Calculated properties

We ran r2SCAN+D3(BJ) on rhombohedral ordered Hf0.25Zr0.75S2 (R-3m) and found that its heat of formation is -1.87 eV per atom. We ran vdW-DF-cx on tetragonal Ti2Si (I4/mcm) (remark: doubtful: it includes the strain energy of another functional's geometry) and found that its heat of formation is -0.72 eV per atom. When Ni6CuAgAl4 (I4/mmm) is calculated with PET-OMat-S (machine-learned potential), the heat of formation is -0.40 eV per atom. We ran HSE on Y2Rh2Zn (Immm) and found that its heat of formation is -0.94 eV per atom. When orthorhombic ScZr2Bi (Cmcm) is calculated with r2SCAN+SOC (remark: doubtful: it includes the strain energy of another functional's geometry), the heat of formation is -0.45 eV per atom. When tetragonal MoIr4Rh2Ga (P4/mmm) is calculated with r2SCAN+D3(BJ), the heat of formation is -0.32 eV per atom. When orthorhombic Sn2InSbSe5 (Cmc21) is calculated with rVV10, the heat of formation is -0.40 eV per atom. We ran r2SCAN+D3(BJ)+SOC on trigonal YScAu2Ge2 (P3m1) (remark: doubtful: it includes the strain energy of another functional's geometry) and found that its heat of formation is -0.90 eV per atom. We ran r2SCAN+D3(BJ) on monoclinic TaSeS (Pm) and found that its heat of formation is -1.09 eV per atom. We ran r²SCAN on tetragonal MgSc2Pd3 (P4/mmm) and found that its heat of formation is -0.87 eV per atom. When monoclinic Ga2Al3PSb2As2 (C2) is calculated with MACE-MPA-0 (machine-learned potential), the heat of formation is -0.31 eV per atom. When Si3N4 (P31c) is measured, the formation enthalpy is -828.7 kJ/mol (powder, 298.15 K, fluorine combustion calorimetry). We ran GGA-PBEsol on α-Si3N4 and found that its heat of formation is -1.22 eV per atom.